| compound | symmetry | case | observed | theory | remark | result |
|---|---|---|---|---|---|---|
| tetragonal ordered ZnSe<sub>0.5</sub>S<sub>0.5</sub> | #115 | -1% biaxial strain in the (001) plane | - | HSE06 | - | computed smallest direct gap 2.497 eV |
| trigonal gold aluminum telluride AuAlTe<sub>2</sub> | #164 | - | - | PBEsol | - | lowest optical phonon at the zone centre (negative if imaginary) 71.98 cm⁻¹ |
| tetragonal WSiAs | #129 | - | - | PET-OMAD-S (machine-learned potential) | - | bulk modulus 178 GPa |
| rhombohedral indium gallium aluminum phosphide In<sub>2</sub>GaAlP<sub>4</sub> | #160 | at 1 GPa | - | PBEsol | - | volume 22.5 Å³ per atom |
| gallium mononitride (GaN) | - | -2% uniaxial strain along [1-100] | unstrained GaN (P63mc): volume = 11.52 Å³/atom (diffraction) | GFN1-xTB (tight binding) | - | volume 12.8 Å³ per atom |
| tetragonal In<sub>5</sub>N<sub>2</sub>Sb<sub>3</sub> | #119 | +1.6% biaxial strain in the (001) plane | - | r2SCAN | - | density of states within about 0.2 eV of the Fermi level 0.314 states/eV per atom |
| ScB6N7 | Fmm2 | - | - | PBE+D3(BJ) | - | computed smallest direct gap 2.521 eV |
| Cd4Hg2SSe5 | P3m1 | +1% uniaxial strain along [0001], other dimensions held | - | r2SCAN | - | energy relative to the unstrained cell 0.583 meV/atom; uniaxial stress, positive in tension 0.820 GPa |
| monoclinic yttrium scandium tantalum oxide YScTa<sub>2</sub>O<sub>8</sub> | #3 | - | - | PBEsol | - | volume 12.1 Å³ per atom |
| monoclinic sodium nickel silver oxide Na<sub>6</sub>Ni<sub>5</sub>Ag<sub>2</sub>O<sub>10</sub> | #8 | - | - | r2SCAN | - | largest spin moment on one atom 1.570 μB |
| monoclinic ordered Hf<sub>0.25</sub>Ti<sub>0.75</sub>O<sub>2</sub> | #8 | +3.6% shear strain between [001] and [010] | - | HSE06 | - | computed smallest direct gap 4.647 eV |
| hexagonal close-packed elemental lead | - | - | bulk modulus = 46.63 GPa (hcp, high-pressure phase, extrapolated to zero pressure, diamond anvil XRD) | r2SCAN | - | bulk modulus 43 GPa |
| hexagonal tungsten aluminum carbide W<sub>3</sub>AlC<sub>2</sub> | #194 | - | - | PBEsol | - | volume 12.3 Å³ per atom |
| rhombohedral ordered Sc<sub>0.5</sub>In<sub>0.5</sub>N | #166 | at 8 GPa | - | PBE | without LO-TO splitting | highest zone-center phonon 595 cm⁻¹ |
| trigonal scandium aluminum nitride Sc<sub>5</sub>AlN<sub>6</sub> | #157 | - | - | WC | - | computed smallest direct gap 0.668 eV |
| orthorhombic titanium niobium germanide TiNbGe<sub>4</sub> | #22 | -1.5% biaxial strain in the (001) plane | - | PBEsol | - | volume 15.8 Å³ per atom |
| NbSbCl | P3m1 | - | - | TPSS | doubtful: it includes the strain energy of another functional's geometry | formation energy -0.51 eV per atom |
| tetragonal lanthanum oxide chloride | #129 | +4.5% biaxial strain in the (100) plane | - | HSE06@PBE | - | computed smallest direct gap 6.630 eV |
| tetragonal MnFe<sub>2</sub>Ni<sub>3</sub> intermetallic | #123 | - | - | PBE | - | magnetic moment 1.47 μB per atom |
| Cu2SnBi | P-6m2 | - | - | PBE | without LO-TO splitting | highest zone-center phonon 196 cm⁻¹ |
| monoclinic ScAlB<sub>2</sub>N<sub>4</sub> | #6 | - | - | r2SCAN0 | - | computed band gap 4.39 eV |
| tetragonal GeGa<sub>2</sub>Te<sub>4</sub> | #119 | - | - | PBE | - | density 6.140 g/cm³; mean distance to the nearest neighbour 2.825 Å; lattice constant a 5.841 Å; lattice constant c 11.45 Å; mean distance from the Ga site to its 6 nearest neighbours 2.885 Å |
| BaPbZrNbO6 | P42/mmc | - | - | PBEsol | - | formation energy -2.72 eV per atom |
| Ge3Si3N8 | P31c | +3% biaxial strain in the (0001) plane | - | MACE-MPA-0 (machine-learned potential) | - | volume 12.1 Å³ per atom |
| hexagonal NbPF | #187 | - | - | rev-vdW-DF2 | - | formation energy -1.08 eV per atom |
| hexagonal B<sub>2</sub>NP | #187 | at 4 GPa | - | r2SCAN+D3(BJ) | - | electron effective mass 0.11 electron masses |
| monoclinic niobium tungsten carbide Nb<sub>3</sub>WC<sub>2</sub> | #8 | - | - | PBEsol | - | lattice constant a 11.06 Å; lattice constant b 3.092 Å; lattice constant c 5.361 Å; density 10.07 g/cm³; mean distance to the nearest neighbour 2.146 Å; β of the conventional cell 118.9 ° |
| In2AlAs2Sb | P3m1 | - | - | LDA | - | elastic constant C44 25.22 GPa; Poisson's ratio (Hill average) 0.299; Vickers hardness (empirical estimate) 4.112 GPa; longitudinal speed of sound in a polycrystal 4.223 km/s; transverse speed of sound in a polycrystal 2.262 km/s; elastic Debye temperature 249.3 K |
| NiPt | P-6m2 | +3.6% uniaxial strain along [0001] | - | MEAM (force field) | - | volume 13.5 Å³ per atom |
| SnSSe | C2 | C2 order | - | LDA | doubtful: it includes the strain energy of another functional's geometry | energy relative to the I212121 order 0.775 meV/atom |
| monoclinic ordered Mg<sub>0.375</sub>Zn<sub>0.625</sub>O | #6 | +2% biaxial strain in the (001) plane | - | PBE | - | longest distance from Mg to its first shell of neighbours 2.021 Å; strain normal to the (001) plane -2.827 % |
| hexagonal lead zirconium telluride PbZrTe<sub>3</sub> | #194 | - | - | PET-OMat-S (machine-learned potential) | without LO-TO splitting | highest zone-center phonon 226 cm⁻¹ |